Simulation summary

| Crystal | Space group | System | observed | Functional | Remark | Result |
|---|---|---|---|---|---|---|
| Ba3SrTa2O9 | P63/mmc | -2.4% biaxial strain in the (10-10) plane | - | optB88-vdW | - | mean electron mass 1.14 m_e |
| triclinic SnGe5Si10 | P1 | uniaxial ε_[010] = -3.6%, ε_⊥ = 0 | - | GFN1-xTB (tight binding) | - | energy relative to the unstrained cell 13.73 meV/atom; uniaxial stress, positive in tension -5.383 GPa |
| orthorhombic Al3CuNiCo | Amm2 | +4.5% [100]/[001] shear strain | - | DFT-r2SCAN | - | mean distance to the nearest neighbour 2.423 Å; shortest distance from Ni to its first shell of neighbours 2.410 Å; longest distance from Ni to its first shell of neighbours 2.568 Å |
| monoclinic MoWTe4 | Pm | +2% equibiaxial strain in (001) | - | PBE+D3(BJ) | - | volume 24.7 Å³/atom |
| orthorhombic CoMnB4 | Pmm2 | -1.2% equibiaxial strain in (001) | - | DFT-PBEsol | - | density of states within about 0.2 eV of the Fermi level 0.267 states/eV per atom; energy relative to the unstrained cell 4.681 meV/atom; mean in-plane stress, positive in tension -8.257 GPa |
| cubic ZrBaO3 | - | - | volume = 14.73 Å³/atom (diffraction) | DFT-r2SCAN | - | volume 14.9 Å³/atom |
| tetragonal HfSrO3 | - | -2.4% equibiaxial strain in (001) | - | DFT-PBE | - | strain normal to the (001) plane 1.321 % |
| trigonal MoNbSnSe6 | P3m1 | - | - | rev-vdW-DF2 | - | volume 22.6 Å³/atom |
| monoclinic Mo3NbTa | Cm | under uniaxial strain of -2% in the [010] direction | - | rev-vdW-DF2 | - | density of states within about 0.2 eV of the Fermi level 0.524 states/eV per atom; energy relative to the unstrained cell 6.928 meV/atom; uniaxial stress, positive in tension -6.950 GPa |
| orthorhombic TiNbSe4 | Pmn2_1 | - | - | DFT-r2SCAN | doubtful | density of states within about 0.4 eV of the Fermi level 0.503 states/eV per atom |
| Cd7ZnS4Te4 | R3m | +2% uniaxial strain along [0001] | - | PET-OMat-S (machine-learned potential) | - | energy relative to the unstrained cell 2.168 meV/atom; uniaxial stress, positive in tension 1.187 GPa |
| monoclinic HgCdMg4O6 | P2/m | - | - | DFT-PBEsol | - | mean electron mass 0.26 m_e |
| cubic AgCu2Zr | Fm-3m | - | - | PBE+SOC | - | calculated band gap 0.00 eV |
| rhombohedral GaInO3 | R-3 | +1.2% equibiaxial strain in (0001) | unstrained GaInO3 (β-Ga2O3 type, C2/m): band gap = 3.3 eV (approximate) | HSE06@PBE | - | calculated band gap 2.79 eV |
| hexagonal Hg2STe | P6_3mc | - | - | Stillinger-Weber (force field) | - | volume 29.0 Å³/atom |
| BaSrTi2O6 | P4/mmm | +0.8% uniaxial strain along [001] | - | DFT-PBE | - | volume 12.7 Å³/atom |
| cubic AlP | - | - | - | WC | - | mean electron mass 0.32 m_e |
| tetragonal Th3Si2 | P4/mbm | -2% equibiaxial strain in (100) | - | DFT-r2SCAN | without LO-TO splitting | top optical phonon 339 cm-1 |
| tetragonal NbDyS4 | I-4m2 | under 2 GPa | - | MACE-MPA-0 (machine-learned potential) | - | volume 24.5 Å³/atom |
| B6AlSb7 | Cm | -2.4% uniaxial strain along [100] | - | DFT (LDA) | - | calculated band gap 0.15 eV |
| trigonal Al2GaAs2Sb | P3m1 | - | - | DFT (LDA) | - | shear modulus (Hill average) 35.59 GPa; Young's modulus (Hill average) 90.45 GPa; elastic constant C11 117.3 GPa; elastic constant C12 42.08 GPa; elastic constant C13 34.83 GPa; elastic constant C33 133.5 GPa |
| tetragonal Al2InNSb2 | I-4m2 | - | - | DFT (LDA) | - | lowest optical phonon at the zone centre (negative if imaginary) 29.39 cm⁻¹ |
| WO2 | I41/amd | - | - | DFT-HSE06 | - | calculated band gap 0.00 eV |
| orthorhombic NbPb2LaO6 | Amm2 | +1.5% equibiaxial strain in (001) | - | DFT-PBE | - | calculated band gap 2.72 eV |
| trigonal Al10MoW | P312 | under uniaxial strain of +1.5% in the [1-100] direction | - | DFT-r2SCAN | - | lattice constant a 4.916 Å; lattice constant c 8.809 Å; density 4.995 g/cm³; mean distance to the nearest neighbour 2.734 Å; shortest distance from Al to its first shell of neighbours 2.727 Å; longest distance from Al to its first shell of neighbours 2.892 Å |
| hexagonal Sb2Si3O9 | P6_3/m | - | - | PBE+D3(BJ) | - | volume 13.6 Å³/atom |
| orthorhombic MoW2O9 | Cmmm | +3.38% [001]/[100] shear strain | - | HSE06@PBE | - | calculated smallest direct gap 2.610 eV |
| rhombohedral WTi4C5 | R-3m | - | - | DFT-PBEsol | - | density 7.256 g/cm³; mean distance to the nearest neighbour 2.146 Å; lattice constant a 3.038 Å; lattice constant c 37.39 Å; mean distance from the Ti site to its 6 nearest neighbours 2.150 Å |
| orthorhombic MoNbGe2Si2 | F222 | under uniaxial strain of -0.75% in the [100] direction | - | CHGNet 0.3.0 (machine-learned potential) | - | volume 15.0 Å³/atom |
| Heusler AlRu2Ti | - | - | - | DFT-PBE | - | elastic constant C44 94.44 GPa; Poisson's ratio (Hill average) 0.306; longitudinal speed of sound in a polycrystal 6.407 km/s; transverse speed of sound in a polycrystal 3.388 km/s; elastic Debye temperature 466.6 K |
| half-Heusler BiCuMg | - | +2.25% equibiaxial strain in (110) | - | DFT-PBEsol | - | lowest optical phonon at the zone centre (negative if imaginary) 127.6 cm⁻¹ |
| FeCo2NiB4 | Amm2 | +2.4% uniaxial strain along [001] | - | PET-OMat-S (machine-learned potential) | - | volume 7.9 Å³/atom |